DFT results

1. NiCrO4 in Cmcm: r2SCAN+U+rVV10 average volume per atom 11.3 Å^3/atom [experimental value: volume = 11.51 Å³/atom (diffraction)]
2. Li4BaSrCaSi2N6 in C2, (101) surface: DFT (r2SCAN) surface energy per unit area 0.96 J m⁻²
3. sillimanite (Al2SiO5) in Pnma: r2SCAN, from the elastic constants polycrystalline P-wave velocity VP 9.61 km s⁻¹, S-wave velocity VS of the polycrystalline aggregate 5.39 km s⁻¹, elastic Debye temperature 812 K [experimental value: longitudinal speed of sound = 9.652 km/s (sillimanite, single crystal, Voigt average from single-crystal constants, Brillouin scattering), transverse speed of sound = 5.204 km/s (sillimanite, single crystal, Reuss average from single-crystal constants, Brillouin scattering), Debye temperature = 772 K (sillimanite, from elastic constants)]
4. Ba3Ge2Se2 in Amm2: r2SCAN+rVV10 average volume per atom 36.3 Å^3/atom
5. Ni3CuZn4 in Pmm2, (021) surface, spin-paired calculation: DFT (r2SCAN) surface energy per unit area 1.68 J m⁻²
6. Ti3NbGaGe7 in C2: DFT (r2SCAN) net magnetic moment μ 0.00 μB/atom
7. Ho3Er3Ta4B20 in Cmmm: r2SCAN+rVV10 bulk modulus 231 GPa
8. Zr6Pd7Sn10 in C222: DFT (r2SCAN) shear modulus 54 GPa, E 138 GPa
9. AgInSi2O6 in C2/c: hybrid DFT (HSE06) ΔEf -2.16 eV/atom
10. CaFe6Al6 in Immm: DFT (r2SCAN) shear modulus 80 GPa, E 195 GPa
11. Hf6Cd4Tl2N3 in C2/m: DFT (LDA) density ρ 12.88 g cm⁻³, ΔE vs. competing phases -15 meV/atom, total DOS at the Fermi energy 0.39 per eV per atom
12. CaPbV2O8 in Cc: r2SCAN+U average volume per atom 13.3 Å^3/atom
13. BaSrGe in Pnma: DFT (r2SCAN) bulk modulus 28 GPa
14. Ni2RuW3O12 in Cmm2: DFT (r2SCAN) largest site-resolved magnetic moment 1.59 Bohr magnetons, μ_0M_s 0.00 T, absolute value of the spin polarization at EF 0.00 %, E(lowest non-FM order) − E(FM) -9 meV per magnetic atom
15. NiPt4 in R-3m: DFT (r2SCAN) bulk modulus 250 GPa
16. CePt8 in R32: DFT (r2SCAN) density ρ 18.28 g cm⁻³, ΔE vs. competing phases 58 meV/atom, atomisation energy per atom 5.96 eV/atom, total DOS at the Fermi energy 0.89 per eV per atom
17. Li21Pd16H21 in I4/mmm: DFT (r2SCAN) elongation of the equilibrium morphology 1, flatness of the equilibrium crystal habit 2.28, Wulff area fraction of the main facet family 54 %, Wulff-averaged surface energy 0.55 J m⁻², ΔEf (5 nm particle) -0.370 eV/atom, Wadell sphericity of the Wulff polyhedron 0.76
18. YSn2O3Cl in P4/nmm: DFT (r2SCAN) ΔEf -2.24 eV/atom
19. CrNi14Si in Pmmm, (011) surface: DFT (r2SCAN) (remark: on the CrNi7 side of (011), next to Cr and Ni) r²SCAN co-adsorption energy of adjacent NH3 fragments -1.46 eV
20. Sn7Ge3O20 in Cmmm: hybrid DFT (HSE06) calculated bandgap 2.87 eV
21. Chevrel-phase NiMo6Te8 in P-1: DFT (r2SCAN) density ρ 7.58 g cm⁻³, ΔE vs. competing phases 95 meV/atom, atomisation energy per atom 3.96 eV/atom, total DOS at the Fermi energy 0.39 per eV per atom
22. LiAg2CeF6 in Fm-3m: r2SCAN+U density ρ 5.42 g cm⁻³, ΔE vs. competing phases 231 meV/atom, total DOS at the Fermi energy 0.45 per eV per atom
23. Na2MgSiSe4 in C2: DFT (r2SCAN) bulk modulus 22 GPa
24. Ti3TaSiB7 in Cmcm: DFT (r2SCAN) net magnetic moment μ 0.00 μB/atom